CdSnSe2 (R-3m) was studied in GGA-PBEsol, where its volume equals 24 Å³ per atom.
Within rev-vdW-DF2, Sn2OF2 (C2/m) ((001) in-plane biaxial strain of +1%, no out-of-plane cell relaxation) is found to have an energy relative to the unstrained cell of 0.005 meV/atom and a mean in-plane stress, positive in tension of 0.470 GPa.
ordered SbTe0.5Se0.5 (P3m1) (lattice parameters set to Bi2TeSe values) was studied in PBE+D3(BJ), where its elastic constant C44 equals 19.82 GPa.
Au3Zn3Si2 (Pmmm) (pressure: 8 GPa) was studied in revPBE (remark: doubtful: the k-mesh, or the interpolation on it, may be too coarse), where its density of states within about 0.2 eV of the Fermi level equals 0.329 states/eV per atom.
Within GGA-PBE, Ir2GdKS6 (P4/mmm) is found to have a volume of 20 Å³ per atom.
Within revPBE, GeSi2 (P3m1) (under biaxial strain of -2.4% in the (11-20) plane) is found to have a lowest optical phonon at the zone centre (negative if imaginary) of 69.70 cm⁻¹.
MnCuB8 (C2/m) was studied in GGA-PBEsol, where its volume equals 8 Å³ per atom.
Within PET-OMat-S (machine-learned potential), L10 AuCu (P4/mmm) (at 4.5 GPa) is found to have a volume of 14 Å³ per atom. When AuCu (P4/mmm) at ambient pressure is measured, the volume is 14.39 Å³/atom (diffraction).
Mn2SbCl (P3m1) was studied in r2SCAN+rVV10 (remark: doubtful: the cell's symmetry or starting geometry may have kept it from a lower structure), where its net magnetic moment equals 2.5 μB per atom.
rock-salt NaBr (Fm-3m) (+4.5% biaxial strain in the (001) plane) was studied in PET-OMat-S (machine-learned potential), where its lowest optical phonon at the zone centre (negative if imaginary) equals 70.80 cm⁻¹.
Within HSE06@PBE, GeSi11 (Cm) is found to have a calculated smallest direct gap of 1.212 eV.
Within PET-MAD-S 1.6 (machine-learned potential), Ir2ZnSi2 (P-3m1) (+0.5% biaxial strain in the (0001) plane) is found to have an energy relative to the unstrained cell of 0.520 meV/atom and a mean in-plane stress, positive in tension of 1.133 GPa.
AlIn2P2As (P3m1) (under biaxial strain of +3% in the (0001) plane) was studied in r2SCAN meta-GGA, where its calculated band gap equals 0.9 eV.
InCuF4 (Cmmm) (sheared by +5.4% between the [010] and [100] axes) was studied in r2SCAN meta-GGA (remark: doubtful), where its density of states within about 0.2 eV of the Fermi level equals 0.243 states/eV per atom and its spin polarisation near the Fermi level equals -78.57 %.
BiRbCs2F6 (Fm-3m) was studied in AM05, where its hole mass (harmonic mean over directions) equals 1.642 m_e.
Within r2SCAN meta-GGA, GaInO3 (R-3) is found to have a calculated smallest direct gap of 2.551 eV. In experiments on GaInO3 (β-Ga2O3 type, C2/m), the band gap is 3.3 eV (approximate).